compound	space group	system	theory	remark	result	experimental value
CdAt2	P-3m1	-	HSE06+D3	-	unit-cell edge length a 4.369 Å; length of lattice vector c 7.173 Å; ρ 7.455 g cm⁻³; average nearest-neighbor distance 3.085 Å; mean spacing of neighbouring layers 7.173 Å	-
GaAlAs2	Cm	-	DFT-PBEsol	-	unit-cell edge length a 7.487 Å; b 12.29 Å; length of lattice vector c 3.701 Å	-
wurtzite-stannite ZnCu₂SiSe₄	-	Ni on the Si site, 1 in 4	DFT-r2SCAN	-	unit-cell edge length a 7.733 Å; b 6.754 Å; length of lattice vector c 6.453 Å; avg. dopant–NN distance (4 neighbors) 2.325 Å; lattice volume change on a per-atom basis -0.289 %	-
B2 ZnY	-	Al on the Zn site, 1 in 16	DFT-r2SCAN	-	unit-cell edge length a 3.569 Å; avg. dopant–NN distance (8 neighbors) 3.121 Å; lattice volume change on a per-atom basis 0.215 %	-
TiTa₂C₃	P3̄m1, trigonal	Si on the C site (site 4 of 4), 1 in 24	DFT-r2SCAN	-	unit-cell edge length a 3.151 Å; length of lattice vector c 15.42 Å; avg. dopant–NN distance (6 neighbors) 2.403 Å; lattice volume change on a per-atom basis 2.177 %	-
Nb₃AsSe₃	P6₃/m, hexagonal	-	DFT-r2SCAN	-	unit-cell edge length a 9.969 Å; length of lattice vector c 3.535 Å	-
Ni₄LaCaGe₂	P6̄m2, hexagonal	-	DFT-r2SCAN	-	unit-cell edge length a 4.085 Å; length of lattice vector c 9.814 Å	-
ordered In₀.₂Ga₀.₈P	I4̄, tetragonal	Hg on the Ga site, 1 in 12	DFT-r2SCAN	-	unit-cell edge length a 8.812 Å; length of lattice vector c 5.547 Å; avg. dopant–NN distance (4 neighbors) 2.514 Å; lattice volume change on a per-atom basis 1.348 %	-
YLaO₃	P6/mmm, hexagonal	N on the O site, 1 in 18	DFT-r2SCAN	-	unit-cell edge length a 6.133 Å; length of lattice vector c 6.362 Å; avg. dopant–NN distance (4 neighbors) 2.431 Å; lattice volume change on a per-atom basis 0.829 %	-
BaCu2O2	I41/amd	-	DFT-HSE06	-	unit-cell edge length a 5.754 Å; length of lattice vector c 10.05 Å	a = 5.722, c = 10.064 Å (diffraction)
LaCoC2	Cc	-	DFT-r2SCAN	-	unit-cell edge length a 5.464 Å; b 5.466 Å; length of lattice vector c 7.400 Å	-
stannite CdCu₂GeTe₄	-	Ni on the Cu site, 1 in 8	DFT-r2SCAN	-	unit-cell edge length a 6.153 Å; length of lattice vector c 12.05 Å; avg. dopant–NN distance (4 neighbors) 2.491 Å; lattice volume change on a per-atom basis -0.515 %	-
NaFrH₂	P4/nmm, tetragonal	-	DFT-r2SCAN	-	unit-cell edge length a 4.554 Å; length of lattice vector c 9.045 Å	-
TaTi2Si3	P2/m	-	DFT-r2SCAN	-	unit-cell edge length a 2.850 Å; b 3.764 Å; length of lattice vector c 8.392 Å	-
MnLa₂MgC	P4/mmm, tetragonal	-	DFT-r2SCAN	-	unit-cell edge length a 5.511 Å; length of lattice vector c 3.892 Å	-
Fe₂PbP₄O₁₄	P1̄, triclinic	-	DFT-PBEsol	not the ground state	unit-cell edge length a 4.823 Å; b 7.142 Å; length of lattice vector c 7.901 Å	a = 4.785, b = 7.097, c = 7.851 Å (single crystal, 298 K, single-crystal X-ray diffraction, on the paper's own axes)
Fe₃CrNb₂	P6₃/mmc, hexagonal	Hf on the Nb site, 1 in 12	DFT-r2SCAN	doubtful	unit-cell edge length a 4.895 Å; length of lattice vector c 7.997 Å; avg. dopant–NN distance (16 neighbors) 2.914 Å; lattice volume change on a per-atom basis 0.443 %	-
SbBO₃	-	ultrathin sheet	DFT-HSE06	-	unit-cell edge length a 4.781 Å; b 4.808 Å; distance between the outermost atomic planes 3.673 Å	-
Zn₅NiPd	P4/mmm, tetragonal	Fe on the Ni site, 1 in 4	DFT-PBEsol	-	unit-cell edge length a 4.052 Å; length of lattice vector c 5.985 Å; avg. dopant–NN distance (8 neighbors) 2.418 Å; lattice volume change on a per-atom basis 0.441 %	-
In2GeS	I-42d	-	DFT-HSE06	-	unit-cell edge length a 6.014 Å; length of lattice vector c 12.33 Å; ρ 4.981 g cm⁻³; average nearest-neighbor distance 2.613 Å; separation of the closest pair of atoms 2.600 Å	-
Cu₆Pd₅Pt	C2/m, monoclinic	Au on the Cu site (next to 6 Pd and 2 Pt), 1 in 18	DFT-r2SCAN	-	unit-cell edge length a 4.251 Å; b 12.76 Å; length of lattice vector c 5.951 Å; avg. dopant–NN distance (8 neighbors) 2.695 Å; lattice volume change on a per-atom basis 1.484 %	-
Pt₄TiSe₅Te₅	P3m1, trigonal	P on the Te site (site 2 of 5), 20% P	rVV10	-	unit-cell edge length a 3.892 Å; length of lattice vector c 26.96 Å; avg. dopant–NN distance (3 neighbors) 2.472 Å; lattice volume change on a per-atom basis -4.392 %	-
Ag₄Cu	Immm, orthorhombic	-	DFT-r2SCAN	doubtful: the k-mesh, or the interpolation on it, may be too coarse	unit-cell edge length a 2.881 Å; b 3.869 Å; length of lattice vector c 14.51 Å	-
Zn₇MgS₇Te	P1, triclinic	-	DFT-r2SCAN	-	unit-cell edge length a 3.903 Å; b 7.487 Å; length of lattice vector c 12.11 Å	-
alpha-MoFeO₄	C2/m, monoclinic	Bi on the Fe site (site 1 of 2), 1 in 4	DFT-r2SCAN	-	unit-cell edge length a 10.07 Å; b 8.752 Å; length of lattice vector c 7.841 Å; avg. dopant–NN distance (6 neighbors) 2.272 Å; lattice volume change on a per-atom basis 6.766 %	-
1T-TiSe2	P-3m1	Mo substituting for Ti, 1 in 9	r2SCAN+rVV10	-	unit-cell edge length a 3.529 Å; length of lattice vector c 6.110 Å; avg. dopant–NN distance (6 neighbors) 2.579 Å; lattice volume change on a per-atom basis -0.256 %	-
LiNbO3-type TiMgO₃	R3c, rhombohedral	Fe on the Mg site, 1 in 8	DFT-r2SCAN	-	unit-cell edge length a 5.074 Å; length of lattice vector c 13.73 Å; avg. dopant–NN distance (6 neighbors) 2.098 Å; lattice volume change on a per-atom basis 0.129 %	-
Sn₅Ge₇	P2, monoclinic	-	DFT-r2SCAN	-	unit-cell edge length a 6.055 Å; b 6.066 Å; length of lattice vector c 9.555 Å	-
6R-TaS₂	-	Na on the Ta site (site 2 of 2), 1 in 8	r2SCAN+rVV10	-	unit-cell edge length a 3.394 Å; length of lattice vector c 35.57 Å; avg. dopant–NN distance (6 neighbors) 2.628 Å; lattice volume change on a per-atom basis 1.890 %	-
InCr₂Se₄	I4₁/amd, tetragonal	Zn on the In site, 1 in 4	DFT-PBEsol	-	unit-cell edge length a 7.567 Å; length of lattice vector c 10.71 Å; avg. dopant–NN distance (4 neighbors) 2.486 Å; lattice volume change on a per-atom basis -2.591 %	-
Ir₃Mn	I4/mmm, tetragonal	-	DFT-r2SCAN	-	unit-cell edge length a 3.815 Å; length of lattice vector c 7.665 Å	-
FeRb₂I₄	P2₁, monoclinic	Cl on the I site (site 1 of 4), 1 in 16	DFT-r2SCAN	-	unit-cell edge length a 7.825 Å; b 8.186 Å; length of lattice vector c 10.21 Å; average distance from the dopant site to its nearest neighbor 2.280 Å; lattice volume change on a per-atom basis -1.889 %	-